With HSE06, we obtain for a zinc-blende GaAs(110) slab [F$\bar{4}$3m] (6.0 Å thick layer) an ionization potential of 5.39 eV. Experimentally, it has an ionisation energy of 5.4 eV (single crystal, (110) face, cleaved surface, photoelectric yield spectra).

With r2SCAN, we obtain for the neutral H$_\text{i}$ defect in graphite (C) [P6$_{3}$/mmc] (supercell size: 36 atoms) a net spin moment of the cell of 1 μB and a largest spin moment on one atom of 0.096 μB.

Calculations on a ZrSe$_{2}$(100) slab [P2$_{1}$/c] (19.2 Å thick layer) with MACE-MPA-0 (machine-learned potential) yield a surface energy of 0.33 J/m².

Calculations on NiPS$_{3}$ [C2/m] with LDA (remark: not the ground state) yield a density of states within about 0.2 eV of the Fermi level of 0.620 states/eV per atom, a spin polarisation near the Fermi level of 3.86 % and a largest spin moment on one atom of 0.880 μB. Experiment gives it an ordered moment of 1.05 μB (monoclinic layered honeycomb, for Ni, quoted from earlier experiment).